DFT results

Q: What does PET-MAD-S 1.6 (machine-learned potential) give for Pt?
A: The average volume per atom is 15.4 A^3/atom.
Measurements on it find a volume of 15.08 Å³/atom (diffraction).

Q: What does HSE06 give for KYS2 (space group R-3m) (+1% biaxial strain in the (11-20) plane)?
A: The average volume per atom is 26.3 A^3/atom.
As measured, unstrained KYS2 (R-3m) has a volume of 25.54 Å³/atom (293 K, diffraction).

Task: estimate the PET-OMAD-S (machine-learned potential) result for A15 Cr₃Ge ((001) plane strained biaxially by -1%).
Answer: average volume per atom 11.4 A^3/atom

Q: What does LDA give for cesium bismuth fluoride (CsBi₂F₇) (space group #65) (7.5 GPa)?
A: The average volume per atom is 17.0 A^3/atom.

Q: What does Stillinger-Weber (force field) give for cadmium zinc selenide (CdZn₃Se₄) (space group #160)?
A: The average volume per atom is 23.9 A^3/atom.

Task: estimate the PBEsol result for indium gallium aluminum antimonide (InGa₃AlSb₅) (space group #160) ((0001) plane strained biaxially by +1%).
Answer: average volume per atom 30.3 A^3/atom

Q: What does r²SCAN give for ruthenium tungsten oxide (RuWO₅) (space group #107) (remark: doubtful)?
A: The average volume per atom is 16.9 A^3/atom.

Q: What does r²SCAN give for MnAgAu2S4 (space group I-42m)?
A: The average volume per atom is 21.5 A^3/atom.